rhombohedral CaPb₂ (No. 166) by WC → calculated band gap 0.00 eV
rhombohedral Zn₃As₂ (trizinc diarsenide) (No. 167) by TM → calculated band gap 0.00 eV; vs experiment: Zn3As2 (α): band gap = 0.93 eV (298 K)
hexagonal diamond Si (P63/mmc), -3.6% biaxial strain in the (11-20) plane by HSEsol → calculated band gap 0.00 eV; vs experiment: unstrained Si (4-layer polytype, P63/mmc): band gap = 1.2 eV (optical transmission)
orthorhombic Ga₂Al₃N₅ (No. 44), under +4.5% shear between [001] and [100] by TASK → calculated band gap 4.28 eV; vs experiment: Al0.6Ga0.4N (alloy, wurtzite, P63mc): band gap = 4.72 eV (film, 295 K, optical transmission)
tetragonal La₂Ni₃ZnSb₄ (No. 115) by WC → calculated band gap 0.00 eV
6H-zinc(II) sulfide by HSE06@PBE → calculated band gap 3.43 eV; vs experiment: band gap = 3.84 eV (6H)
trigonal Fe₂Si (diiron silicide) (No. 164), +1.6% [0001] uniaxial strain by LDA+SOC → calculated band gap 0.00 eV
trigonal CsScCdCl₆ (No. 149) by r²SCAN → calculated band gap 4.21 eV